Computed values

monoclinic Ag₂CO₃ (space group C2/m, #12) by optB86b-vdW → magnetic moment per atom 0.00 μ_B/atom
rhombohedral Be₁₅Ni₂Hf₂ (space group R3̄m, #166) by r2SCAN → magnetic moment per atom 0.00 μ_B/atom
orthorhombic InMgBr₃ (space group Pnma, #62) by r2SCAN+rVV10 → magnetic moment per atom 0.00 μ_B/atom
trigonal TlSbTe₂ (space group P3̄m1, #164) by r2SCAN+rVV10 → magnetic moment per atom 0.00 μ_B/atom
cubic Ca₂SiS₄ (space group Fd3̄m, #227) by r2SCANh → magnetic moment per atom 0.00 μ_B/atom
orthorhombic CoSrO₂F (space group Pmmm, #47) by r2SCAN+U → magnetic moment per atom 0.00 μ_B/atom
trigonal Zn₂EuP₂ (space group P3̄m1, #164) by r2SCAN (remark: the magnetic order is undecided) → magnetic moment per atom 1.40 μ_B/atom; vs experiment: saturation moment per atom 1.4 μB (trigonal anti-La2O3 (CaAl2Si2) type, single crystal, in a saturating field, magnetisation versus field)
monoclinic ArNiF₄ (space group P2₁/c, #14) by r2SCAN+rVV10 → magnetic moment per atom 0.16 μ_B/atom
cubic TiPaBa₂O₆ (space group Fm3̄m, #225) by r2SCAN → magnetic moment per atom 0.00 μ_B/atom
TaNi2Ir (space group Cmcm) by r2SCAN → magnetic moment per atom 0.00 μ_B/atom
KAlWO5 (space group P-3m1) by r2SCAN → magnetic moment per atom 0.00 μ_B/atom
Rb4SiS4 (space group P-421c) by PBE → magnetic moment per atom 0.00 μ_B/atom